{"formula": "tetragonal Fe4Co2SiGe", "sg": "P-4m2", "case": "superlattice with a 1 + 1 repeat", "xc": "WC", "calculated bandgap energy [eV]": 0.00}
{"formula": "orthorhombic HfZrIr3Ni3", "sg": "Pmm2", "case": "superlattice with a 1 + 1 repeat", "xc": "r2SCAN", "calculated bandgap energy [eV]": 0.00}
{"formula": "K2BrCl", "sg": "P4/mmm", "case": "1 + 1 superlattice", "xc": "LDA", "calculated bandgap energy [eV]": 4.31}
{"formula": "tetragonal NbMoWAl", "sg": "P4/mmm", "case": "superlattice with a 1 + 1 repeat", "xc": "HSE06", "calculated bandgap energy [eV]": 0.00}
{"formula": "tetragonal RbTlK2Cd2O4", "sg": "P4mm", "case": "superlattice with a 1 + 1 repeat", "xc": "HSE06", "calculated bandgap energy [eV]": 1.55}
{"formula": "tetragonal Rb2CaMgSb2", "sg": "P-4m2", "xc": "DD-r²SCANH", "calculated bandgap energy [eV]": 2.21}
{"formula": "tetragonal PdPtAuZn", "sg": "P4/mmm", "case": "superlattice with a 1 + 1 repeat", "xc": "HSE06", "calculated bandgap energy [eV]": 0.00}
{"formula": "hexagonal BaSrZr2As4", "sg": "P-6m2", "case": "superlattice with a 1 + 1 repeat", "xc": "HSE06", "calculated bandgap energy [eV]": 0.00}
{"formula": "trigonal Sr2MnZnO2S2", "sg": "P3m1", "xc": "PBEsol+DMFT", "calculated bandgap energy [eV]": 2.43}
{"formula": "tetragonal BaGa3Al", "sg": "I4mm", "xc": "mBEEF", "calculated bandgap energy [eV]": 0.00}
{"formula": "rhombohedral InAlSe3", "sg": "R3m", "xc": "M06", "calculated bandgap energy [eV]": 2.49}
{"formula": "TiTa", "sg": "Pmmn", "xc": "TASK", "calculated bandgap energy [eV]": 0.00}
{"formula": "tetragonal Co2HfSi2", "sg": "I4/mmm", "xc": "r2SCAN", "calculated bandgap energy [eV]": 0.00}
{"formula": "Cr2Rh", "sg": "Fd-3m", "xc": "SCAN", "calculated bandgap energy [eV]": 0.00}
{"formula": "tetragonal GeAs", "xc": "HSE06", "calculated bandgap energy [eV]": 0.00, "experimental value": "GeAs (monoclinic layered, C2/m): band gap = 0.8 eV (single crystal, 77 K, scanning tunnelling spectroscopy)"}
{"formula": "orthorhombic CuIrAl10", "sg": "Pmmm", "case": "superlattice with a 1 + 1 repeat", "xc": "SCAN", "calculated bandgap energy [eV]": 0.00}